DFT results

When MoIr [P4/mmm] is calculated with r2SCAN-L, the E_form is -0.29 eV per atom.
When Pd₃Al₂ [I4/mmm] is calculated with HSE06 (remark: doubtful: it includes the strain energy of another functional's geometry), the E_form is -1.02 eV per atom.
We ran HSE06 on HgBe₃S₃Te [R3m] (remark: doubtful: it includes the strain energy of another functional's geometry) and found that its E_form is -0.76 eV per atom.
When W₄AuSnC₂ [P6̄m2] is calculated with PET-OMAD-S (machine-learned potential), the E_form is 0.16 eV per atom.
When AgIn₃As₂Se₂ [P4̄m2] is calculated with r2SCAN+SOC, the E_form is -0.46 eV per atom.
In experiments on BeS (F-43m), the formation enthalpy is -234 kJ/mol (298 K). When BeS [P3̄m1] is calculated with HSE06+D3(BJ) (remark: doubtful: it includes the strain energy of another functional's geometry), the E_form is -1.12 eV per atom.
When NiRh₂Zn₃ [P4/mmm] is calculated with SevenNet-0 (machine-learned potential), the E_form is -0.38 eV per atom.
When SnGe₅P₆ [Cm] is calculated with rMS-RPBEl (remark: doubtful: it includes the strain energy of another functional's geometry), the E_form is 0.04 eV per atom.
When SrMg5Bi4 [P-3m1] is calculated with PBEsol, the E_form is -0.42 eV per atom.
We ran LDA on LaGaAl [P6̄m2] and found that its E_form is -0.64 eV per atom.
We ran PET-MAD-S 1.6 (machine-learned potential) on Ir5InAl4 [P4/mmm] and found that its E_form is -0.86 eV per atom.
When BaZn3In [I4mm] is calculated with SevenNet-l3i5 (machine-learned potential), the E_form is -0.26 eV per atom.
When Na₂ZnOTe [P4/mmm] is calculated with r2SCAN+D3(BJ) (remark: doubtful: it includes the strain energy of another functional's geometry), the E_form is -1.16 eV per atom.
We ran SG4 on RbKAuAs [P2₁/m] (remark: doubtful: it includes the strain energy of another functional's geometry) and found that its E_form is -0.40 eV per atom.
When Ca₂Zn₄S₂TeSe₃ [C2] is calculated with r2SCAN, the E_form is -1.17 eV per atom.
Measurements on Mo3Si (Pm-3n) find a formation enthalpy of -125 kJ/mol (give or take 0.016, at 298 K, by combustion calorimetry). We ran PBEsol on A15 Mo3Si [Pm-3n] and found that its E_form is -0.37 eV per atom.